| Crystal | Symmetry | Case | Functional | Remark | Result | observed |
|---|---|---|---|---|---|---|
| Fe2GeSn | Fm-3m, #225 | - | SevenNet-0 (machine-learned potential) | - | V/N 14.1 A^3/atom | - |
| O5PV | P4/nmm, #129 | - | PET-OMat-S+D3(BJ) (machine-learned potential) | - | V/N 11.8 A^3/atom | O5PV (Pnma): volume 11.87 Å³/atom (diffraction) |
| Cs2F6Ge | Fm-3m, #225 | - | SevenNet-l3i5 (machine-learned potential) | - | V/N 21.5 A^3/atom | volume 20.18 Å³/atom (diffraction) |
| cubic BaFeO3 | - | - | r²SCAN | doubtful | frequency of the lowest Γ-point optical mode (negative values denote imaginary frequencies) 49.43 cm^-1 | - |
| CSi | Imm2, #44 | (010)-plane biaxial strain: +2.25% | PBEsol | - | d_max from Si to its first coordination shell 1.962 Å; lattice strain Δd/d_0 of the (010) planes -0.781 % | - |
| Bi2CaIn4 | C2/m, #12 | - | r²SCAN | - | incompressibility 35 GPa | - |
| chalcopyrite BCuSe2 | - | (001)-plane biaxial strain: +1.5% | PBEsol | without LO-TO splitting | ω_max(Γ) 577 cm^-1 | - |
| AuCCrSc2 | P4/mmm, #123 | P = 4 GPa | PBEsol+DMFT | - | maximum long-time d-shell magnetic moment in the paramagnetic phase 2.082 μB; max. instantaneous d moment 2.685 μB | - |
| ZrNbVN3 | Cm | - | PBEsol+DMFT | - | maximum long-time d-shell magnetic moment in the paramagnetic phase 0.343 μB; max. instantaneous d moment 1.715 μB; mass enhancement m*/m 1.277 | - |
| AsIn2Ni4SbTi4 | I-4, #82 | - | r²SCAN | doubtful | electron effective mass 0.69 mₑ | - |
| I4LiNa2Tl | Cmmm, #65 | +1% biaxial strain in (010), no Poisson relaxation | LDA | - | strain energy E_s 1.070 meV per atom; direction-averaged in-plane stress σ_ip (positive for tension) 0.529 GPa | - |
| NbRh2Sn | I4/mmm, #139 | - | r²SCAN | - | near-Fermi-level density of states (DOS, window half-width ≈ 0.4 eV) 0.605 states/eV per atom; largest normal-mode wavenumber at the simulation cell's Brillouin-zone center 248.1 cm^-1 | - |
| CaNiP2Pd | I-4m2, #119 | - | r²SCAN | without LO-TO splitting | ω_max(Γ) 401 cm^-1 | - |
| NbCu | P4/mmm | on the lattice of NbPt | r²SCAN | - | avg. NN distance r_NN 2.803 Å; avg. NN distance at the Cu site (12 neighbors) 2.838 Å | - |
| AlSSi | C2/m, #12 | - | RS-DDH | - | calculated VBM–CBM gap 1.67 eV | - |
| AsBSi2 | I-42d, #122 | - | MACE-MPA-0 (machine-learned potential) | - | frequency of the lowest Γ-point optical mode (negative values denote imaginary frequencies) 94.93 cm^-1 | - |